Calculated properties

DFT-PBEsol predicts that Ag2ZnGa (space group I-4m2) has a stiffness matrix element C13 of 86.51 GPa, a stiffness matrix element C33 of 136.3 GPa, a stiffness matrix element C44 of 29.93 GPa, a direction-averaged ωp of 7.049 eV, a basal-plane Drude plasma energy ħω_p of 7.827 eV and a ħω_p,c of 5.153 eV.
DFT-PBEsol gives HfRuRh2B (space group P4/mmm, tetragonal) an incompressibility of 253 GPa.
HSE06+D3 predicts that Sb2S2Se (space group R-3m, rhombohedral) has a calculated direct band gap of 1.023 eV. In the lab, Sb2S2Se (alloy, Pnma) shows a band gap of 1.42 eV (film, optical transmission).
MS1 gives InAl3P4 (space group I4/mmm, tetragonal) a density of states within about 0.2 eV of the Fermi energy of 0.401 states/eV per atom.
EAM (force field) gives ZrNi6Al (space group P4/mmm, tetragonal) (-3% biaxial strain in the (110) plane) a softest optical mode frequency at q = 0 (negative if unstable) of 114.9 cm-1.
DFT-r2SCAN gives GeC (space group P-6m2, hexagonal) a unit-cell edge length a of 3.220 Å, a lattice parameter c of 10.82 Å, a volumetric mass density of 5.784 g/cm³, an average nearest-neighbor distance of 1.885 Å, a shortest C nearest-neighbour distance of 1.613 Å and a d_max from C to its first coordination shell of 1.980 Å.
GW (G0W0@HSE06) predicts that K2NiF4-type Ba2SnO4 (+3% uniaxial strain along [100]) has a calculated bandgap of 4.85 eV.
r²SCAN+D3(BJ) gives SiC (space group Cmmm, orthorhombic) (at 3 GPa) (remark: doubtful: the k-mesh, or the interpolation on it, may be too coarse; without LO-TO splitting) a highest optical phonon frequency at Γ of 1460 cm-1. Experimentally, SiC (3-layer polytype, F-43m) at ambient pressure has a highest zone-centre phonon of 795 cm⁻¹ (Raman).
DFT-PBEsol gives K2PbZnF6 (space group Fm-3m, cubic) a ΔEf of -2.47 eV atom⁻¹.
DFT-PBEsol predicts that SrCaAl (space group P4/nmm) has a density of states within about 0.2 eV of the Fermi energy of 1.029 states/eV per atom.
DFT (LDA) predicts that Zn4HgTe5 (space group R3m, rhombohedral) has a harmonic average of the effective mass of holes over crystal directions of 0.183 m_0.
DFT (LDA) predicts that YAgAs (space group P-6m2, hexagonal) (on the lattice of YPdAs) has a density of states within about 0.2 eV of the Fermi energy of 0.519 states/eV per atom and a ⟨vF⟩ of 4.674 10⁵ m/s.
DFT-r2SCAN predicts that cubic Na3Sb (-0.5% uniaxial strain along [001]) has a total energy per atom referenced to zero strain of -0.006 meV atom⁻¹ and a uniaxial normal stress (compression negative) of -0.009 GPa.
PET-OMAD-S (machine-learned potential) gives BaScAuTe3 (space group P21/m) a softest optical mode frequency at q = 0 (negative if unstable) of 30.01 cm-1.
vdW-DF3-opt1 predicts that K2Mg2PBi (space group P4mm, tetragonal) (remark: doubtful: it includes the strain energy of another functional's geometry) has a ΔEf of -0.60 eV atom⁻¹.
DFT-PBEsol gives MgCdZn2S4 (space group P3m1, trigonal) a ΔEf of -0.91 eV atom⁻¹.
DFT-r2SCAN predicts that Si3C (space group P3m1, trigonal) has a mean atomic volume of 14.7 Å³/atom.
HSE03 gives scheelite-type ScVO4 a calculated bandgap of 3.65 eV. Experimentally, ScVO4 (I41/amd) has an optical gap of 3.49 eV (77 K, lowest band of the luminescence excitation spectrum).
rigid-ion Morse (force field) gives CaGe2O5 (space group P-1) (-1% biaxial strain in the (100) plane) (remark: doubtful) a total energy per atom referenced to zero strain of 2.193 meV atom⁻¹ and a direction-averaged in-plane stress σip (positive for tension) of -3.003 GPa.
DFT-r2SCAN gives BiGaO3 (space group Pcca) (+2.4% uniaxial strain along [001], other dimensions held) a mean electronic dielectric constant ε∞ of 4.722 and a n∞ (orientational average) of 2.173.
DFT-PBEsol predicts that K5PS (space group P4/mmm, tetragonal) has a softest optical mode frequency at q = 0 (negative if unstable) of 49.88 cm-1.
HISS gives MgTi2O4 (space group Cmcm, orthorhombic) (remark: doubtful: it relaxed to a cell whose proportions differ from the given one's by over 8%) a mean atomic volume of 9.6 Å³/atom.
Tersoff (force field) gives Ge2Si (space group P-3m1, trigonal) (-1.5% biaxial strain in the (0001) plane) a mean atomic volume of 21.2 Å³/atom.
DFT (LDA) gives K2Ca2BiAs (space group P4mm, tetragonal) (+0.75% biaxial strain in the (001) plane) a mean atomic volume of 34.8 Å³/atom.
DFT (LDA) predicts that delafossite CuGaO2 (space group R-3m) has a mean atomic volume of 10.7 Å³/atom. In the lab, it shows a volume of 11.32 Å³/atom (diffraction).
DFT-r2SCAN predicts that BaCa3Se4 (space group P4/mmm) (at 4 GPa) (remark: without LO-TO splitting) has a highest optical phonon frequency at Γ of 254 cm-1.
DFT-HSE06 gives AuBiW2O8 (space group I-4, tetragonal) a calculated direct band gap of 3.267 eV.
DFT-PBEsol predicts that SrIr2Si2 (space group I4/mmm, tetragonal) has a stiffness matrix element C33 of 155.9 GPa, a stiffness matrix element C44 of 92.99 GPa, a direction-averaged ωp of 4.164 eV, a basal-plane Drude plasma energy ħω_p of 3.695 eV, a ħω_p,c of 4.970 eV and a directionally averaged resistivity–mean free path product of 19.51 10⁻¹⁶ Ω m².
DFT-HSE06 gives La3CoSn (space group Pm-3m, cubic) a softest optical mode frequency at q = 0 (negative if unstable) of 68.19 cm-1.
DFT-PBEsol predicts that SrO2 (space group Immm) has a ΔEf of -1.98 eV atom⁻¹. Experimentally, SrO2 (tetragonal, I4/mmm) has a formation enthalpy of -633.5 kJ/mol (298 K).
DFT-HSE06 predicts that LuTaS4 (space group P2/c) has a ΔEf of -1.46 eV atom⁻¹.
DFT-HSE06 gives Zr3Ti2Zn (space group P4/mmm) a density of states within about 0.2 eV of the Fermi energy of 0.929 states/eV per atom.